First-principles data

Au5Ag2 [R-3m] / PET-OMat-S (machine-learned potential) / ΔHf: -0.03 eV per atom
BaAgAuSiTe3Se [P1] / SCAN (remark: doubtful: it includes the strain energy of another functional's geometry) / ΔHf: -0.66 eV per atom
CuNiZrSi2 [I-4m2] / SevenNet-0 (machine-learned potential) / ΔHf: -0.67 eV per atom
CuIn6Sb2 [P-62m], P-62m order with 42% unlike pairs / PET-OMAD-S (machine-learned potential) / ΔHf: 0.08 eV per atom
monoclinic BiBaO3 [C2/m] / r²SCAN / ΔHf: -2.03 eV per atom
D022 Ni3Cr / r²SCAN / ΔHf: 0.02 eV per atom
Al5CuRh4 [P4/mmm] / HSE (remark: doubtful: it includes the strain energy of another functional's geometry) / ΔHf: -1.14 eV per atom
Al4NiRh3 [P4/mmm] / r²SCAN / ΔHf: -1.03 eV per atom
La4RhAg2In [R-3m] / OFR2 (remark: doubtful: it includes the strain energy of another functional's geometry) / ΔHf: -0.47 eV per atom
Au3Ir [Pm-3m] / RPA@r2SCAN / ΔHf: 0.36 eV per atom
TiMoTe4 [P-6m2] / LDA (remark: doubtful: it includes the strain energy of another functional's geometry) / ΔHf: -0.42 eV per atom
TiSb [P2_13] / TM / ΔHf: -0.65 eV per atom [measured: TiSb (P63/mmc): formation enthalpy = -140.6 kJ/mol (combustion calorimetry)]
TaCo5 [P-62m] / SevenNet-l3i5 (machine-learned potential) / ΔHf: -0.12 eV per atom
Zn3Pt2Sr [P6/mmm] / OFR2 (remark: doubtful: it includes the strain energy of another functional's geometry) / ΔHf: -0.61 eV per atom
Ga8CoLa2 [P4/mmm] / GGA-PBEsol / ΔHf: -0.47 eV per atom
Cu6AlGaPtO8 [F-43m] / GGA-PBEsol / ΔHf: -0.73 eV per atom
TiSnSSe3 [Pm] / rVV10 / ΔHf: -0.71 eV per atom
CrAu5 [C2/m] / GGA-PBEsol / ΔHf: 0.06 eV per atom
Ni4Zr2HfGe4 [Immm] / vdW-DF2 (remark: doubtful: it includes the strain energy of another functional's geometry) / ΔHf: -0.41 eV per atom
LaNiRuAl2 [P4/nmm] / r²SCAN / ΔHf: -0.54 eV per atom
V6NiBi2 [P-62m] / PET-OMat-S (machine-learned potential) / ΔHf: 0.28 eV per atom
Ni5Si [P-62m] / GGA-PBEsol / ΔHf: -0.33 eV per atom
HgZn4S2Te3 [Cm] / MACE-MPA-0 (machine-learned potential) / ΔHf: -0.49 eV per atom
In9Ir2Ba [P6/mmm] / HSE (remark: doubtful: it includes the strain energy of another functional's geometry) / ΔHf: -0.41 eV per atom
InSbSe4 [P-1] / r2SCAN+D3(BJ) (remark: doubtful: it includes the strain energy of another functional's geometry) / ΔHf: -0.30 eV per atom
Ti4CoRh [P4/mmm] / r²SCAN / ΔHf: -0.45 eV per atom
V2W4C3N3 [P3m1] / r2SCAN+D3(BJ)-ATM+SOC / ΔHf: -0.46 eV per atom
ZrCoPtAl [F-43m] / BLYP / ΔHf: -0.76 eV per atom
Pb3STe2 [P-3m1] / GGA-PBEsol / ΔHf: -0.42 eV per atom
Hg4SSeTe2 [Ama2] / GGA-PBEsol / ΔHf: -0.15 eV per atom
Nb6AgHg3 [Amm2] / r²SCAN / ΔHf: 0.10 eV per atom
SnZnCu2S4 [Aem2] / LDA / ΔHf: -0.47 eV per atom [measured: SnZnCu2S4 (I-4): formation enthalpy = -468 kJ/mol (at 298 K, by reaction calorimetry from simple sulphides)]